DFT results

compound & symmetry & system & expt. & theory & V/N [Å³/atom] \\
\hline
TlZnLa & P6$_{3}$/mmc & - & - & DFT-PBEsol & 25.1 \\
β-GaS & P63/mmc & - & volume 21.57 Å³/atom (diffraction) & r2SCAN+D3(BJ) & 21.6 \\
PbSi$_{5}$C$_{3}$Ge$_{3}$ & P3m1 & - & - & MACE-MPA-0 (machine-learned potential) & 16.2 \\
wurtzite CdSe & - & +1.5% (0001) biaxial strain & unstrained CdSe (P63mc): volume 28.05 Å³/atom (diffraction) & Stillinger-Weber (force field) & 28.3 \\
CSi$_{3}$ & R3m & - & - & SevenNet-0 (machine-learned potential) & 14.5 \\
Al$_{3}$PAsSb & P3m1 & - & - & DFT (LDA) & 23.4 \\
ordered Hf$_{0.25}$Zr$_{0.25}$Ti$_{0.5}$O$_{2}$ & C222 & +0.75% (001) biaxial strain & - & PET-OMat-S (machine-learned potential) & 13.1 \\
wurtzite BeTe & P63mc & - & - & DFT-PBE & 22.8 \\